compound	space group	system	experimental value	theory	average volume per atom [Å³/atom]
TiCu	#187	at 1.5 GPa	TiCu (P4/mmm) at ambient pressure: volume 14.08 Å³/atom (diffraction)	MACE-MPA-0 (machine-learned potential)	14